Calculated properties

We ran r²SCAN+U on CoMo4O6(OH)2 in C2 and found that its highest magnetic moment on any atom is 2.53 μ_B, its μ_0M_s is 0.00 T and its FM stabilisation energy against the most favourable competing order is -162 meV per magnetic atom.

When Y2Tl in P6_3/mmc is calculated with r2SCAN, the highest magnetic moment on any atom is 0.39 μ_B, the μ_0M_s is 0.13 T, the modulus of the electron spin polarization P(EF) is 80 % and the FM stabilisation energy against the most favourable competing order is 22 meV per magnetic atom.

We ran r2SCAN on CaMnO4 in I4_1/amd and found that its highest magnetic moment on any atom is 0.82 μ_B, its μ_0M_s is 0.14 T, its modulus of the electron spin polarization P(EF) is 100 % and its FM stabilisation energy against the most favourable competing order is 20 meV per magnetic atom.

We ran r²SCAN+U on Li3Cr2O5 in P1 and found that its highest magnetic moment on any atom is 2.35 μ_B, its μ_0M_s is 0.00 T and its FM stabilisation energy against the most favourable competing order is -3 meV per magnetic atom.

We ran r²SCAN+U on SrCaMnO4 in I4mm and found that its highest magnetic moment on any atom is 2.51 μ_B, its μ_0M_s is 0.00 T and its FM stabilisation energy against the most favourable competing order is -61 meV per magnetic atom.

We ran r2SCAN on Fe5Al in C2/m and found that its highest magnetic moment on any atom is 2.72 μ_B, its μ_0M_s is 2.01 T, its modulus of the electron spin polarization P(EF) is 20 % and its FM stabilisation energy against the most favourable competing order is 129 meV per magnetic atom.

We ran r²SCAN+rVV10 on ArCr2CF2 in P-3m1 and found that its highest magnetic moment on any atom is 2.48 μ_B, its μ_0M_s is 0.00 T and its FM stabilisation energy against the most favourable competing order is -312 meV per magnetic atom.

We ran r2SCAN on ZrRuAl in Cmcm (remark: the magnetic order is undecided) and found that its highest magnetic moment on any atom is 0.52 μ_B, its μ_0M_s is 0.09 T, its modulus of the electron spin polarization P(EF) is 0.0 % and its FM stabilisation energy against the most favourable competing order is 3 meV per magnetic atom.

We ran r2SCAN on V3AuC in Pm-3m and found that its highest magnetic moment on any atom is 0.98 μ_B, its μ_0M_s is 0.00 T, its modulus of the electron spin polarization P(EF) is 0.0 % and its FM stabilisation energy against the most favourable competing order is -39 meV per magnetic atom.

We ran r²SCAN+U on MnNbBr6 in P-31m (remark: the magnetic order is undecided) and found that its highest magnetic moment on any atom is 4.50 μ_B, its μ_0M_s is 0.18 T and its FM stabilisation energy against the most favourable competing order is 0.2 meV per magnetic atom.

We ran r2SCAN on BiCrO3 in R3c and found that its highest magnetic moment on any atom is 2.36 μ_B, its μ_0M_s is 0.00 T and its FM stabilisation energy against the most favourable competing order is -24 meV per magnetic atom. When BiCrO3 (C2/c) is measured, the saturation moment per atom is 0.01 μB (in a saturating field, approximate weak net moment of antiferromagnet, below 120 K). When BiCrO3 (C2/c) is measured, the ordered moment is 2.55 μB (for Cr, by neutron diffraction).

When NpCl4 in I4_1/amd is calculated with r²SCAN+rVV10, the highest magnetic moment on any atom is 2.87 μ_B, the μ_0M_s is 0.27 T and the FM stabilisation energy against the most favourable competing order is 1 meV per magnetic atom.